Calculations on dolomite-type BaTi(BO3)2 in R-3 with HSE06 yield a calculated minimum direct band gap of 4.24 eV.

Calculations on ordered MgGe0.5Si0.5N2 in Pc, #7 with HSE06 yield a calculated minimum direct band gap of 5.12 eV.

Calculations on ordered BeSe0.5S0.5 in P-4m2, #115 with HSE06 yield a calculated minimum direct band gap of 3.63 eV.

With HSE06, we obtain for calcium ferrite-type CaAl2O4 in Pnma, #62 a calculated minimum direct band gap of 6.76 eV.

With HSE06+D3, we obtain for As4S3 (tetraarsenic trisulfide) in Pnma, #62 a calculated minimum direct band gap of 2.52 eV, a density ρ of 3.86 g/cc and an energy above the convex hull of competing phases of 39 meV per atom. Experiment gives it a density of 3.51 g/cm³ (dimorphite I).

With r2SCANh, we obtain for Zn3MoN4 in Pmn21 a calculated minimum direct band gap of 3.49 eV and a density ρ of 5.99 g/cc.

Calculations on MgAlO(PO4) in P21/c with HSE06 yield a calculated minimum direct band gap of 7.15 eV.

Calculations on BaGaH5 in Pmn21, #31 with HSE06 yield a calculated minimum direct band gap of 4.52 eV.

With HSE06, we obtain for In2GeSe in P-4m2 a calculated minimum direct band gap of 0.24 eV.

Calculations on V9O17 in P-1, #2 with r2SCAN+U yield a calculated minimum direct band gap of 0.31 eV.

Calculations on CuIn2PS2 in I-4m2, #119 with HSE06 yield a calculated minimum direct band gap of 0.98 eV and a calculated SOC-corrected band gap of 0.98 eV.

With HSE06, we obtain for orthorhombic CaTiO3 in Pnma a calculated minimum direct band gap of 3.92 eV. In experiments on it, the smallest direct gap is 3.5 eV (orthorhombic perovskite, Gamma-Gamma, approximate).

With HSE06, we obtain for cubic yttria in Ia-3, #206 a calculated minimum direct band gap of 5.68 eV. Measurements on it find an optical gap of 5.71 eV (cubic bixbyite, powder, diffuse reflectance).

With HSE06, we obtain for Ca6ZrO8 in Fm-3m a calculated minimum direct band gap of 5.76 eV.

With HSE06, we obtain for In2Se2S in R3m, #160 a calculated minimum direct band gap of 1.59 eV.

Calculations on Sr2SF2 in P-3m1 with HSE06 yield a calculated minimum direct band gap of 4.64 eV.

Calculations on MgAl2GeN4 in Pmn21, #31 with HSE06 yield a calculated minimum direct band gap of 4.85 eV.

With HSE06, we obtain for Rb2LiAlH6 in P-3m1, #164 a calculated minimum direct band gap of 3.71 eV.

Calculations on Rb2Mg2S3 in C2/m, #12 with HSE06 yield a calculated minimum direct band gap of 3.38 eV.

With HSE06, we obtain for Sr6Y2Al4O15 in P2/c a calculated minimum direct band gap of 5.82 eV.

With HSE06, we obtain for LiBeAs in P4/nmm, #129 a calculated minimum direct band gap of 1.92 eV and a calculated SOC-corrected band gap of 1.48 eV.

With r2SCAN+U, we obtain for CaFeO(AsO4) in P-1 a calculated minimum direct band gap of 2.38 eV.

With HSE06, we obtain for SrB4O7 in Pmn21 a calculated minimum direct band gap of 9.59 eV and a calculated SOC-corrected band gap of 9.22 eV. As measured, it has an optical gap of 10.33 eV (orthorhombic Pmn21, optical absorption edge).

Calculations on GdOCl (gadolinium oxychloride) in P4/nmm, #129 with HSE06 yield a calculated minimum direct band gap of 6.09 eV.